Simulation summary

When TiBi2FeO6 in R-3 (biaxial ε∥ = +3%, (0001) plane) is calculated with PBEsol, the maximum local spin moment is 3.576 Bohr magnetons, the elastic strain energy is 17.14 meV atom⁻¹ and the mean in-plane stress σ∥ (positive = tensile) is 7.986 GPa.

We ran PBEsol+U on VCdBr4 in C2/m (spiral order, spins rotating in 120° steps) and found that its maximum local spin moment is 2.596 Bohr magnetons and its energy with respect to the calculation started from parallel spins is 4.247 meV per V atom.

We ran r2SCAN on CrPt2In in P4/mmm (biaxial ε∥ = +1.2%, (001) plane) and found that its maximum local spin moment is 3.806 Bohr magnetons, its elastic strain energy is 2.415 meV atom⁻¹ and its mean in-plane stress σ∥ (positive = tensile) is 1.796 GPa.

When Ca2MnO3 in Immm (+3.6% uniaxial strain along [010]) is calculated with LDA, the maximum local spin moment is 4.286 Bohr magnetons.

We ran HSE06 on NaFeH3 in P63/mmc (+−+− spin arrangement) and found that its maximum local spin moment is 0.000 Bohr magnetons.

When Na3VSe4 in Imm2 (on the lattice of Ag3VSe4) is calculated with vdW-DF-cx, the maximum local spin moment is 0.211 Bohr magnetons.

When TiHf2VO8 in C222 ((100) in-plane biaxial strain of +2%, no out-of-plane cell relaxation) is calculated with HSE06, the maximum local spin moment is 0.891 Bohr magnetons.

We ran HSE06 on Mg2MoInO6 in R3 ((0001) in-plane biaxial strain of +2%, no out-of-plane cell relaxation) and found that its maximum local spin moment is 0.876 Bohr magnetons, its elastic strain energy is 10.46 meV atom⁻¹ and its mean in-plane stress σ∥ (positive = tensile) is 7.911 GPa.

When CuMnO2 in P-1 (biaxial ε∥ = +2%, (001) plane) is calculated with PBEsol, the maximum local spin moment is 3.510 Bohr magnetons, the elastic strain energy is 4.466 meV atom⁻¹ and the mean in-plane stress σ∥ (positive = tensile) is 3.386 GPa. In experiments on unstrained CuMnO2 (triclinic, magnetically ordered, P-1), the ordered moment is 3.05 μB (powder, for Mn, earlier neutron diffraction).

We ran HSE06 on V5S8 in C2/m and found that its maximum local spin moment is 1.957 Bohr magnetons. Measurements on V5S8 (C2/m) find an ordered moment of 1.5 μB (for V, neutron diffraction).

When NaVF3 in Imma is calculated with HSEsol, the maximum local spin moment is 2.710 Bohr magnetons.

We ran HSE06+D3(BJ) on Mo3VS8 in P-6m2 (biaxial ε∥ = -1.5%, (0001) plane) and found that its maximum local spin moment is 1.113 Bohr magnetons.